{"formula": "SiO2", "sg": "Pna21", "case": "(010) surface, 14.2 Å film", "xc": "LDA", "calculated minimum vertical band gap [eV]": 4.335, "measured": "bulk SiO2 (P42/mnm): optical gap = 8.75 eV (single crystal, 290 K, optical absorption threshold)"}
{"formula": "In₂AlP₃(100) surface", "sg": "I4̄m2, no. 119", "case": "8.1-Å-thick slab", "xc": "HSE06@PBE", "calculated minimum vertical band gap [eV]": 2.313}
{"formula": "2H-molybdenum ditelluride", "sg": "P6₃/mmc, no. 194", "case": "freestanding sheet, 1 ML", "xc": "SCAN", "calculated minimum vertical band gap [eV]": 1.223, "measured": "MoTe2 (P63/mmc): smallest direct gap = 1.06 eV (roughly, as the A exciton's energy, at an unstated temperature, by spectroscopic ellipsometry, on exfoliated multilayer flakes)"}
{"formula": "Mg₂SnS₃(101̄0) surface", "sg": "P3̄m1, no. 164", "case": "16.4-Å-thick slab", "xc": "PBEsol", "calculated minimum vertical band gap [eV]": 0.755}
{"formula": "orthorhombic calcium titanate(100) surface", "sg": "Pnma, no. 62", "case": "10.9-Å-thick slab", "xc": "PBEsol", "calculated minimum vertical band gap [eV]": 2.740, "measured": "bulk CaTiO3 (orthorhombic perovskite, Pnma): smallest direct gap = 3.5 eV (Gamma-Gamma, approximate)"}
{"formula": "Cd2HgZn2S5", "sg": "R3m", "xc": "PBEsol", "calculated minimum vertical band gap [eV]": 0.608}
{"formula": "Al3As2Bi", "sg": "I-4m2", "xc": "HSE06@PBE", "calculated minimum vertical band gap [eV]": 1.268}
{"formula": "ZnCdO₂", "case": "slab cut parallel to the (110) plane, t_film ≈ 9 Å, surface ∥ parent {100}_cubic, outermost Cd → Ca", "xc": "HSE03", "calculated minimum vertical band gap [eV]": 2.435}
{"formula": "BiSbSe3", "sg": "R3m", "case": "sheet, 1 layer", "xc": "r2SCAN+D4", "calculated minimum vertical band gap [eV]": 1.278}
{"formula": "W₂MoS₃Se₃", "sg": "Cm, no. 8", "case": "freestanding sheet, 1 ML", "xc": "PBE+D3(BJ)", "calculated minimum vertical band gap [eV]": 1.682}
{"formula": "SnCdSSe", "sg": "R3m, no. 160", "case": "freestanding sheet, 3-layer", "xc": "HSE06@PBE", "calculated minimum vertical band gap [eV]": 1.227}
{"formula": "r-boron nitride", "case": "freestanding sheet, 1 ML", "xc": "HSE06@PBE", "calculated minimum vertical band gap [eV]": 6.122, "measured": "BN (hexagonal (h-BN), P63/mmc): smallest direct gap = 6.45 eV (film, doped, 300 K, photocurrent excitation spectroscopy)"}
{"formula": "WTeSe", "sg": "C2/m, no. 12", "xc": "rev-vdW-DF2", "calculated minimum vertical band gap [eV]": 1.105}
{"formula": "Cd₆Te₅Se", "sg": "P31m, no. 157", "xc": "SCAN", "calculated minimum vertical band gap [eV]": 0.806}
{"formula": "zinc metasilicate", "sg": "C2/m, no. 12", "xc": "r²SCAN", "calculated minimum vertical band gap [eV]": 3.501}
{"formula": "tetragonal zirconia(100) surface", "case": "7.2-Å-thick slab", "xc": "HSE06@PBE", "calculated minimum vertical band gap [eV]": 5.398, "measured": "ZrO2 (tetragonal, P42/nmc): smallest direct gap = 5.87 eV (film, nanostructure, 5 nm layers in Al2O3 nanolaminate, Al2O3 absorption subtracted, optical transmission and reflection)"}
{"formula": "HfZrO4", "sg": "Cmmm", "case": "(010) surface, 13.8 Å film", "xc": "HSE06@PBE", "calculated minimum vertical band gap [eV]": 5.485}
{"formula": "InGaAl₂Sb₄(010) surface", "sg": "Cm, no. 8", "case": "8.8-Å-thick slab", "xc": "PBE+D3", "calculated minimum vertical band gap [eV]": 1.101}
{"formula": "Al₄PAsSb₂", "sg": "Cm, no. 8", "xc": "r²SCAN", "calculated minimum vertical band gap [eV]": 0.862}
{"formula": "In₃P₂As(100) surface", "sg": "I4̄m2, no. 119", "case": "8.4-Å-thick slab", "xc": "HSE06@PBE", "calculated minimum vertical band gap [eV]": 1.723}
{"formula": "wurtzite gallium antimonide(112̄0) surface", "case": "6.6-Å-thick slab", "xc": "PBE", "calculated minimum vertical band gap [eV]": 0.989, "measured": "GaSb (P63mc): band gap = 0.84 eV (nanostructure, monochromated valence EELS onset)"}
{"formula": "In₂SeS", "sg": "R3m, no. 160", "case": "freestanding sheet, 1 ML", "xc": "r2SCAN+D3(BJ)", "calculated minimum vertical band gap [eV]": 2.202}
{"formula": "w-aluminum nitride(101̄0) surface", "case": "5.4-Å-thick slab", "xc": "PBEsol+D3(BJ)", "calculated minimum vertical band gap [eV]": 2.694, "measured": "bulk AlN (2H, P63mc): band gap = 6.2 eV (300 K)"}
{"formula": "carbon", "sg": "R3̄, no. 148", "xc": "HSE06@PBE", "calculated minimum vertical band gap [eV]": 6.015, "measured": "C (diamond, Fd-3m): smallest direct gap = 7.12 eV (single crystal, 133 K, reflectance)"}
{"formula": "Cd3STe2", "sg": "I-4m2", "case": "(100) surface, 9.1 Å film", "xc": "HSE06@PBE", "calculated minimum vertical band gap [eV]": 1.823}
{"formula": "tetragonal BiOCl", "sg": "P4/nmm", "case": "sheet, 2 layers", "xc": "HSE06@PBE", "calculated minimum vertical band gap [eV]": 4.314, "measured": "bulk BiOCl (P4/nmm): smallest direct gap = 3.5 eV (298 K, optical absorption)"}
{"formula": "Al₅P₃As₂", "sg": "Imm2, no. 44", "xc": "HSE06@PBE", "calculated minimum vertical band gap [eV]": 2.193}
{"formula": "CdHgTe₂(112̄0) surface", "sg": "P3m1, no. 156", "case": "9.2-Å-thick slab", "xc": "HSE06", "calculated minimum vertical band gap [eV]": 1.819}
{"formula": "diamond-cubic germanium(111) surface", "sg": "Fd3̄m, no. 227", "case": "H-passivated thin film, t = 16.6 Å", "xc": "HSEsol", "calculated minimum vertical band gap [eV]": 0.778}
{"formula": "MgZnSe₂", "sg": "P3m1, no. 156", "xc": "PBEsol", "calculated minimum vertical band gap [eV]": 1.571}
{"formula": "lithium hydride(110) surface", "sg": "Fm3̄m, no. 225", "case": "12.6-Å-thick slab", "xc": "PBE", "calculated minimum vertical band gap [eV]": 2.953}
{"formula": "WMoSeTe₃", "sg": "P2₁/m, no. 11", "case": "freestanding sheet, 1 ML", "xc": "rev-vdW-DF2", "calculated minimum vertical band gap [eV]": 1.237}